MgZn4O5 in R3m was studied in PBEsol, where its lowest zone-center optical phonon frequency (negative if imaginary) equals 55.51 1/cm. InAlPAs in R3m was studied in PBE0@PBE, where its theoretical direct gap Eg,dir equals 2.148 eV. Within PBE, SnP3 (tin triphosphide) in R-3m (+4.5% strain along the [0001] axis, no transverse cell relaxation) is found to have a theoretical electronic band gap of 0.00 eV. Within LDA+U, Pb2TiSnO6 in Pmm2 is found to have a conduction-band effective mass of 0.53 m_e. Within r²SCAN+rVV10, Nb2WMoS8 in P-6m2 (+1% [11-20] uniaxial strain) (remark: doubtful) is found to have an electronic DOS in a window of about ±0.4 eV centered on the Fermi energy of 0.346 states/eV per atom. In6Se7 in P2_1/m was studied in PBE, where its shortest bond length from In to its first coordination sphere equals 2.681 Å and its maximum distance from In to its first-shell neighbors equals 3.527 Å. beta-iron monoboride in Pnma (+2.4% biaxial strain parallel to (100), zero out-of-plane strain) was studied in PBE (remark: doubtful), where its E_strained − E_unstrained equals 18.34 meV atom⁻¹. A sheet of Ge2SbScSe5 (-2% biaxial strain in its plane) was studied in HSE06, where its theoretical direct gap Eg,dir equals 0.966 eV. YScTa2O8 in P2 (+1.5% biaxial strain parallel to (010), zero out-of-plane strain) was studied in r2SCAN (remark: doubtful), where its E_strained − E_unstrained equals 6.732 meV atom⁻¹. Within LDA, AlGe2TaO6 in Fm-3m (at 2.5 GPa) is found to have a conduction-band effective mass of 0.27 m_e. In2PO5 in P-1 (-1% (001) biaxial strain) was studied in PBEsol, where its E_strained − E_unstrained equals 1.893 meV atom⁻¹ and its average in-plane stress (tensile positive) equals -2.125 GPa. KCoO2 in Cmme (+1% biaxial strain in the (110) plane) was studied in PBEsol, where its volume equals 14.1 Å3/atom. Measurements on unstrained KCoO2 (P4/nmm) find a volume of 14.36 Å³/atom (diffraction). Cd2SnGeO6 in R3 was studied in LDA (remark: doubtful: it includes the strain energy of another functional's geometry), where its ΔHf equals -1.74 eV atom⁻¹. Within MEAM (force field), Fe2Co in R32 is found to have a volume of 11.5 Å3/atom. Within MACE-MPA-0 (machine-learned potential), Fe2Co4SbSi in R-3m (remark: without LO-TO splitting) is found to have a top zone-centre optical mode of 355 1/cm. Pb2SSe in P4/mmm was studied in HSE06@PBE, where its theoretical electronic band gap equals 0.70 eV. In experiments on PbS0.5Se0.5 (alloy, Fm-3m), the band gap is 0.33 eV (300 K). Within PBE, VWO5 in Pmma is found to have a magnetization M of 0.12 Bohr magnetons per atom. CoAl3 in Pm-3m (-1.2% [111] uniaxial strain) was studied in PBEsol, where its volume equals 13.2 Å3/atom. Within PBE, ZrCuSi2 in P4/nmm is found to have an electronic DOS in a window of about ±0.2 eV centered on the Fermi energy of 0.411 states/eV per atom. Pt2IrAg in C2/m was studied in PBEsol, where its electronic DOS in a window of about ±0.2 eV centered on the Fermi energy equals 1.356 states/eV per atom and its Fermi velocity averaged over the Fermi surface equals 2.743 10⁵ m/s. Within PBEsol, Ti2Mo3Ni in P3m1 is found to have a volume of 14.9 Å3/atom. tetragonal barium metatitanate (+0.8% [001] uniaxial strain) was studied in SevenNet-l3i5 (machine-learned potential), where its E_strained − E_unstrained equals 0.159 meV atom⁻¹ and its uniaxial normal stress (compression negative) equals 0.462 GPa. Within SevenNet-l3i5 (machine-learned potential), Pt9Al2Ge in P-3m1 is found to have a ΔHf of -0.56 eV atom⁻¹. Within PBEsol, Mn4NiZn5 in Cmmm is found to have an electronic DOS in a window of about ±0.2 eV centered on the Fermi energy of 0.604 states/eV per atom, an electron spin polarization in an energy window around EF of -51.56 % and a maximum local spin moment of 2.715 μB. Within PBE, ZrNbCN in R3m (remark: doubtful: it includes the strain energy of another functional's geometry) is found to have a ΔHf of -1.15 eV atom⁻¹. Within r2SCAN, Ta3Al5 in Pmmm ([010], [001] shear strain component = +4.5%) is found to have an electronic DOS in a window of about ±0.2 eV centered on the Fermi energy of 0.448 states/eV per atom, an E_strained − E_unstrained of 10.35 meV atom⁻¹ and a shear stress component of 4.560 GPa. Within AM05, Ba2InVO6 in P4/mmm is found to have an electronic DOS in a window of about ±0.2 eV centered on the Fermi energy of 0.082 states/eV per atom. Within AM05, zinc-blende SiGe in F-43m is found to have a ΔHf of 0.03 eV atom⁻¹. Within r2SCAN, SnSiO4 in Pmma is found to have a unit cell dimension a of 5.534 Å, a b-axis length of 5.711 Å, a cell parameter along the c axis of 8.389 Å, a theoretical density of 2.640 g/cm³ and an average nearest-neighbor distance of 1.705 Å. CsLiZnF4 in P4/mmm was studied in PBE, where its conduction-band effective mass equals 0.54 m_e. Lu2Sc2Si3 in P-6m2 was studied in PET-OMAD-S (machine-learned potential), where its VRH shear modulus G equals 15.57 GPa, its Young's modulus E in the Hill approximation equals 43.36 GPa, its elastic stiffness constant C11 equals 91.65 GPa, its elastic stiffness constant C12 equals 67.15 GPa, its elastic stiffness constant C13 equals 51.24 GPa and its elastic stiffness constant C33 equals 85.44 GPa. PdNi3GeSi3 in Pm (+1% biaxial strain in the (100) plane) was studied in WC, where its theoretical electronic band gap equals 0.00 eV.